First-principles data

- FeAlGe in I4mm, #107: SevenNet-0 (machine-learned potential) shear modulus (Hill average) 46.34 GPa, Young's modulus (Hill average) 126.5 GPa, elastic constant C11 182.3 GPa, elastic constant C12 133.9 GPa, elastic constant C13 137.6 GPa, elastic constant C33 228.2 GPa
- Co3Ag2Cu2 in Cm: EAM (force field) shear modulus (Hill average) 30.56 GPa, Young's modulus (Hill average) 85.19 GPa, Poisson's ratio (Hill average) 0.394, longitudinal speed of sound in a polycrystal 4.345 km/s, transverse speed of sound in a polycrystal 1.820 km/s, elastic Debye temperature 258.3 K
- SrMnWO6 in P312: SevenNet-l3i5 (machine-learned potential) shear modulus (Hill average) 39.77 GPa, Young's modulus (Hill average) 104.2 GPa, elastic constant C11 194.5 GPa, elastic constant C12 92.87 GPa, elastic constant C13 51.46 GPa, elastic constant C33 102.6 GPa
- In2GaPAs2 in I-4m2, #119: MACE-MPA-0 (machine-learned potential) shear modulus (Hill average) 25.89 GPa, Young's modulus (Hill average) 67.91 GPa, elastic constant C11 101.0 GPa, elastic constant C12 27.89 GPa, elastic constant C13 50.86 GPa, elastic constant C33 78.62 GPa
- SnTe in P63/mmc, on the lattice of PbTe: PET-MAD-S 1.6 (machine-learned potential) shear modulus (Hill average) 18.91 GPa, Young's modulus (Hill average) 46.87 GPa, elastic constant C11 47.29 GPa, elastic constant C12 19.06 GPa, elastic constant C13 20.10 GPa, elastic constant C33 57.56 GPa; vs measured: unstrained SnTe (Fm-3m): shear modulus = 19.7 GPa (ultrasonic pulse echo), Young's modulus = 51.2 GPa (ultrasonic pulse echo)
- TaNb4TiC3 in Cm, #8: SevenNet-0 (machine-learned potential) shear modulus (Hill average) 65.43 GPa, Young's modulus (Hill average) 177.2 GPa, Poisson's ratio (Hill average) 0.354, longitudinal speed of sound in a polycrystal 5.901 km/s, transverse speed of sound in a polycrystal 2.804 km/s, elastic Debye temperature 388.6 K
- A15 Ta: SevenNet-l3i5 (machine-learned potential) shear modulus (Hill average) 37.87 GPa, Young's modulus (Hill average) 106.1 GPa, elastic constant C11 233.9 GPa, elastic constant C12 149.4 GPa, elastic constant C44 35.21 GPa, Poisson's ratio (Hill average) 0.400; vs measured: Ta (Im-3m): shear modulus = 70 GPa, Poisson's ratio = 0.35 (annealed); Ta (bcc, Im-3m): Young's modulus = 186.2 GPa
- rutile SnO2 in P42/mnm, #136: DFT (PBEsol) shear modulus (Hill average) 87.77 GPa, Young's modulus (Hill average) 228.3 GPa, elastic constant C11 228.7 GPa, elastic constant C12 161.1 GPa, elastic constant C13 142.7 GPa; vs measured: shear modulus = 98 GPa (polycrystal, 293 K), Young's modulus = 263 GPa (298 K), C11 = 261.7 GPa (cassiterite (rutile structure), 298 K), C12 = 177.2 GPa (single crystal), C13 = 155.5 GPa (single crystal)
- Cu7Ag in Fm-3m, #225, with the lattice vectors of Pd7Ag: LDA+SOC (remark: doubtful) shear modulus (Hill average) 27.53 GPa, Young's modulus (Hill average) 69.11 GPa, elastic constant C44 37.66 GPa, Poisson's ratio (Hill average) 0.255, longitudinal speed of sound in a polycrystal 3.237 km/s, transverse speed of sound in a polycrystal 1.856 km/s
- CoCu in R-3m, #166: PET-OMat-S (machine-learned potential) shear modulus (Hill average) 70.31 GPa, Young's modulus (Hill average) 185.2 GPa, energy relative to the Amm2 structure 30.18 meV/atom, Poisson's ratio (Hill average) 0.317, longitudinal speed of sound in a polycrystal 5.405 km/s, transverse speed of sound in a polycrystal 2.796 km/s
- V10Si6C in P-31m, #162: PET-MAD-S 1.6 (machine-learned potential) shear modulus (Hill average) 140.7 GPa, Young's modulus (Hill average) 338.1 GPa, elastic constant C11 399.3 GPa, elastic constant C12 119.4 GPa, elastic constant C13 78.22 GPa, elastic constant C33 356.6 GPa
- Ti5Nb in P6/mmm: MACE-MPA-0 (machine-learned potential) shear modulus (Hill average) 30.90 GPa, Young's modulus (Hill average) 86.46 GPa, elastic constant C11 202.2 GPa, elastic constant C12 123.7 GPa, elastic constant C13 104.3 GPa, elastic constant C33 215.4 GPa
- Mn2Pd5Si in Pbam: MACE-MPA-0 (machine-learned potential) (remark: not the ground state) shear modulus (Hill average) 57.08 GPa, Young's modulus (Hill average) 152.7 GPa, Poisson's ratio (Hill average) 0.338, longitudinal speed of sound in a polycrystal 4.971 km/s, transverse speed of sound in a polycrystal 2.461 km/s, elastic Debye temperature 335.3 K
- MoFe3Te4 in P-43m, #215: MACE-MPA-0 (machine-learned potential) shear modulus (Hill average) 11.73 GPa, Young's modulus (Hill average) 28.71 GPa, elastic constant C11 29.34 GPa, elastic constant C12 11.33 GPa, elastic constant C44 14.00 GPa, Poisson's ratio (Hill average) 0.224
- C26H8Cl2F14N2O4 in P-1, #2: rVV10 shear modulus (Hill average) 4.18 GPa, Young's modulus (Hill average) 11.39 GPa, Poisson's ratio (Hill average) 0.362
- alpha-Sn: PET-OMat-S (machine-learned potential) shear modulus (Hill average) 17.57 GPa, Young's modulus (Hill average) 44.93 GPa, elastic constant C11 48.68 GPa, elastic constant C12 26.44 GPa, elastic constant C44 23.87 GPa, Poisson's ratio (Hill average) 0.279; vs measured: C11 = 69 GPa (inelastic neutron scattering), C12 = 29 GPa (diamond), C44 = 36 GPa (gray tin (α), single crystal); Sn (I41/amd): shear modulus = 20.8 GPa (polycrystal, rolled); Sn (beta (white tin), I41/amd): Poisson's ratio = 0.33; Sn (tetragonal, I41/amd): Young's modulus = 49.9 GPa